First-principles data

compound & symmetry & method & volume [Å³ per atom] & experimental value \\
\hline
GaIn$_2$PAs$_2$ & Imm2, No. 44 & PBEsol & 25.3 & - \\
Cd$_2$AsP$_3$ & C2, No. 5 & r²SCAN & 23.1 & - \\
AlNiCoFe & P4mm, No. 99 & EAM (force field) & 12.3 & - \\
CuScO$_2$ & C2/m, No. 12 & r²SCAN & 12.7 & CuScO2 (P63/mmc): volume = 12.78 Å³/atom (11 K, diffraction) \\
AlSc$_4$N$_5$ & Immm, No. 71 & PBEsol & 10.6 & - \\
ZrHf$_2$Se$_6$ & C2/m, No. 12 & PBE+D3(BJ) & 24.3 & - \\
wurtzite carborundum & - & PBE & 10.6 & volume = 10.34 Å³/atom (diffraction) \\
CoNiGeSi & Pmm2 & PBEsol & 11.8 & - \\
RbCsCl$_2$ & P4/mmm, No. 123 & MACE-MPA-0 (machine-learned potential) & 34.7 & - \\
perovskite barium hafnium sulfide & - & r²SCAN & 24.5 & - \\
Zr$_3$CN & R$\bar{3}$, No. 148 & PET-OMat-S (machine-learned potential) & 15.0 & - \\
Ga$_2$In$_3$P$_3$As$_2$ & Imm2, No. 44 & PET-MAD-S 1.6 (machine-learned potential) & 24.5 & - \\